Computed values

Within LDA, a (10-10) slab of Ru (ruthenium) (about 9 Å thick, with Pd for the outermost Ru) is found to have a work function of 5.34 eV. Measurements on PdSe2 (puckered pentagonal layered, Pbca) find a work function of 4.88 eV (film, 20 layers, Kelvin probe force microscopy). Within RPBE, the (0 1 0) surface of PdSe$_2$ (palladium diselenide) in Pa-3 (12.5 Å film) is found to have a work function of 4.71 eV. Within BLYP, the point defect Mo$_{W}$ in lithium zirconium tungsten oxide Li$_2$ZrWO$_6$ in R3 (1 in 4) is found to have a theoretical maximum gap around the Fermi energy of 2.761 eV and a theoretical HOMO-LUMO energy gap ΔE$_{HL}$ of 2.761 eV. In the lab, GaSe (phase not stated) shows a formation enthalpy of -38.5 kcal/mol, or -0.835 eV/atom (298 K). Within LDA, beta-GaSe in P63/mmc is found to have a formation energy from the elements of -0.55 eV per atom. The (1 0 0) surface of TiCd intermetallic in P4/nmm (10.0 Å film) was studied in GGA-PBE, where its E$_{surf}$ equals 1.47 J/m2. Within GGA-PBEsol, a sheet of Ge2SiH is found to have a length of lattice vector a of 6.855 Å, a b lattice parameter of 6.855 Å and a geometric thickness (center to center of the outermost atoms) of 10.33 Å. A sheet of TiS2 in P-3m1 (3 layers) was studied in r²SCAN+rVV10, where its E$_{vac}$ − E$_{CBM}$ equals 5.90 eV. Within optB88-vdW, Ta$_3$Nb$_4$W intermetallic in Pmmm is found to have a volume of 17.8 Å³/atom. The (11-20) surface of In$_2$PSb in P3m1 (4.4 Å film) was studied in GGA-PBEsol, where its mean nearest-neighbour (NN) spacing equals 2.560 Å, its slab thickness between the outermost nuclei equals 3.173 Å and its minimum atomic pair distance r$_{min}$ equals 2.486 Å. Ge$_2$BiSbTe$_5$ in Cm was studied in HSE, where its theoretical E$_{gap}$ equals 0.22 eV. The (100) surface of VS2 in P42/mnm (17.0 Å film) was studied in GGA-PBE, where its theoretical E$_{gap}$ equals 0.00 eV. Within GGA-PBEsol, the (0 1 0) surface of SnGe$_3$Se$_2$Te$_2$ in Cm (8.2 Å film) is found to have an IP of 4.65 eV.